{"compound": "BGaP2", "space_group": "R3m", "system": "-1% biaxial strain in the (0001) plane", "method": "r2SCAN meta-GGA", "volume [Å³ per atom]": 16}
{"compound": "NbSSe", "space_group": "R3m", "method": "PBE+D3(BJ)", "density [g/cm³]": 5.737, "mean distance to the nearest neighbour [Å]": 2.506, "lattice constant a [Å]": 3.360, "lattice constant c [Å]": 18.12, "mean distance from the Nb site to its 6 nearest neighbours [Å]": 2.530}
{"compound": "intermetallic Mn2FeNi", "space_group": "P4mm", "system": "+3% uniaxial strain along [100]", "method": "MEAM (force field)", "energy relative to the unstrained cell [meV/atom]": 4.527, "uniaxial stress, positive in tension [GPa]": 3.779}
{"compound": "GeSb2Se4", "system": "sheet, +2% uniaxial strain in its plane, at right angles to a shortest lattice vector", "method": "DFT-LDA", "remark": "doubtful", "work function [eV]": 4.9}
{"compound": "InGaPSb", "space_group": "P3m1", "system": "on the lattice of InGaAsSb", "method": "DFT (PBE)", "elastic constant C44 [GPa]": 21.69, "Poisson's ratio (Hill average)": 0.228, "longitudinal speed of sound in a polycrystal [km/s]": 3.860, "transverse speed of sound in a polycrystal [km/s]": 2.292, "elastic Debye temperature [K]": 243.3}
{"compound": "ZrW2TiSi4", "space_group": "Pmm2", "system": "at 8 GPa", "method": "r2SCAN meta-GGA", "volume [Å³ per atom]": 15}
{"compound": "ordered Ge0.5Si2.5N4", "space_group": "I-4", "method": "r2SCAN meta-GGA", "theoretical band gap [eV]": 4.1}
{"compound": "FNbP", "space_group": "Cmmm", "system": "-3.6% uniaxial strain along [010], other dimensions held", "method": "PET-MAD-S 1.6 (machine-learned potential)", "energy relative to the unstrained cell [meV/atom]": 26.42, "uniaxial stress, positive in tension [GPa]": -15.15}
{"compound": "Ge2Si", "space_group": "I-4m2", "system": "+1% biaxial strain in the (001) plane", "method": "Tersoff (force field)", "lowest optical phonon at the zone centre (negative if imaginary) [cm⁻¹]": 134.9}
{"compound": "platinum silicide (Pt2Si)", "space_group": "I4/mmm", "observed": "volume = 15.49 Å³/atom (diffraction)", "method": "WC", "volume [Å³ per atom]": 15}
{"compound": "S4Se3Zn7", "space_group": "R3m", "system": "+1.6% biaxial strain in the (0001) plane", "method": "DFT (PBEsol)", "theoretical smallest direct gap [eV]": 1.363}
{"compound": "copper iron selenide (CuFe2Se4)", "space_group": "Fd-3m", "method": "r2SCAN meta-GGA", "magnetic moment [μB per atom]": 0.4}
{"compound": "HfCo2Si", "space_group": "P4/mmm", "system": "+0.5% uniaxial strain along [110]", "method": "rev-vdW-DF2", "density of states within about 0.2 eV of the Fermi level [states/eV per atom]": 0.694}
{"compound": "ordered InP0.5As0.5", "space_group": "Cm", "method": "r2SCAN meta-GGA", "theoretical smallest direct gap [eV]": 0.268}
{"compound": "magnesium manganese arsenide (Mg2Mn2As)", "space_group": "Fmm2", "method": "DFT (PBE)", "largest spin moment on one atom [μB]": 2.930}
{"compound": "iron nickel boride (Fe3NiB2)", "space_group": "Fmm2", "system": "-3% uniaxial strain along [001]", "method": "DFT-LDA", "magnetic moment [μB per atom]": 0.9}